| crystal | space group | case | expt. | theory | remark | result |
|---|---|---|---|---|---|---|
| LiAlTi2O6 | Pmm2 | - | - | LAK | doubtful: the cells may differ in a second way, such as a distortion that only some of them made, so their differences needn't come from the stated change | calculated minimum direct band gap 3.638 eV |
| LiC | Immm | - | - | PBEsol0 | - | calculated band gap Eg 5.33 eV |
| orthorhombic NaBF4 | - | -1% biaxial strain in the (001) plane | unstrained NaBF4 (Cmcm): refractive index = 1.3068 (at 589 nm, greatest principal value, optical mineralogy) | DFT (PBE) | - | frequency of the lowest Γ-point optical mode (negative values denote imaginary frequencies) 47.29 1/cm; mean electronic dielectric constant ε∞ 1.758; long-wavelength index of refraction (isotropic average) 1.326 |
| InSbSTe2 | - | 2D form | - | HSE06@PBE | doubtful | IP 6.17 eV |
| ordered Ge0.625Si0.375 | Cm | +1.5% uniaxial strain along [100] | - | HSE06@PBE | - | calculated minimum direct band gap 1.292 eV |
| BaCeNCl3 | Ima2 | - | - | PET-OMat-S (machine-learned potential) | - | ΔHf -2.16 eV per atom |
| SnSb2Te4 | - | sheet, +3% biaxial strain in its plane | - | revPBE+D3 | - | electron band mass 0.11 mₑ |
| NbTiS4 | P-6m2 | - | - | DFT (r2SCAN) | - | density of states within about 0.2 eV of the Fermi energy 0.465 states/eV per atom |
| MgCr2O4 | Fd-3m | - | MgCr2O4 (Fd-3m): band gap = 3.47 eV (nanostructure, UV-vis absorbance) | DFT (PBEsol) | not the ground state | calculated band gap Eg 0.77 eV |
| Au | - | - | transverse speed of sound = 1200 m/s (293 K, hard drawn), Debye temperature = 165 K (fcc, 0 K, calorimetric) | DFT (PBE) | - | aggregate shear-wave velocity VS 1.049 km/s; elastic-constant Debye temperature TD 135.0 K |
| Ti2RuNiSi2 | P21/m | - | - | DFT (r2SCAN) | - | calculated band gap Eg 0.00 eV |
| Li2AsPS6 | Cm | - | - | PBE+SOC | - | calculated minimum direct band gap 1.796 eV |
| SnZnSeTe | R3m | - | - | LDA (VWN) | - | density of states within about 0.2 eV of the Fermi energy 0.257 states/eV per atom; average band velocity magnitude at EF 6.529 10⁵ m/s |
| spinel CdAl2O4 | Fd-3m | - | - | DFT (r2SCAN) | - | average volume per atom 10.5 A^3/atom |
| Sr3ZrTi2O9 | Cmmm | - | - | DFT (LDA) | - | frequency of the lowest Γ-point optical mode (negative values denote imaginary frequencies) -179.0 1/cm |
| Ba3GeTe4 | Pm-3m | - | - | DFT (PBEsol) | - | B0 34 GPa |